{"formula": "C6H10N4O", "sg": "P-1", "case": "at 1 GPa", "observed": "C6H10N4O (P-1) at ambient pressure: volume = 10.34 Å³/atom (123 K, diffraction)", "xc": "r²SCAN+D3(BJ)", "mean atomic volume [Å³ per atom]": 8.6}
{"formula": "MnV5B8", "sg": "C2", "case": "-1.5% biaxial strain in the (100) plane", "xc": "PET-OMat-S (machine-learned potential)", "mean atomic volume [Å³ per atom]": 8.2}
{"formula": "WC-type CTa", "sg": "P-6m2", "observed": "CTa (Fm-3m): volume = 11.04 Å³/atom (diffraction)", "xc": "MACE-MPA-0 (machine-learned potential)", "mean atomic volume [Å³ per atom]": 11.6}
{"formula": "Al3In2N4Sb", "sg": "Imm2", "xc": "MS1", "mean atomic volume [Å³ per atom]": 15.1}
{"formula": "CaF5Ga", "sg": "C2/m", "xc": "r2SCAN", "mean atomic volume [Å³ per atom]": 14.4}
{"formula": "AsBr2Pb4Sb", "sg": "I-4m2", "case": "+4.5% biaxial strain in the (001) plane", "xc": "r2SCAN", "mean atomic volume [Å³ per atom]": 35.3}
{"formula": "AgIn6Sn", "sg": "P4/mmm", "xc": "GAM", "mean atomic volume [Å³ per atom]": 26.1}
{"formula": "Pt8Sn", "sg": "I4/mmm", "case": "+0.8% biaxial strain in the (110) plane", "xc": "PET-OMat-S (machine-learned potential)", "mean atomic volume [Å³ per atom]": 16.1}
{"formula": "Sn2Ta2Se7Te", "sg": "Pm", "xc": "r²SCAN+D3(BJ)", "mean atomic volume [Å³ per atom]": 25.0}
{"formula": "NbPb2TaY2", "sg": "P-4m2", "xc": "PBEsol", "mean atomic volume [Å³ per atom]": 23.7}
{"formula": "moganite (O2Si)", "case": "+0.8% biaxial strain in the (010) plane", "observed": "unstrained O2Si (C2/c): volume = 12.67 Å³/atom (298 K, diffraction)", "xc": "BKS (force field)", "remark": "doubtful", "mean atomic volume [Å³ per atom]": 12.3}
{"formula": "HgN6", "sg": "P21/c", "case": "+0.75% biaxial strain in the (100) plane", "xc": "rev-vdW-DF2", "mean atomic volume [Å³ per atom]": 16.9}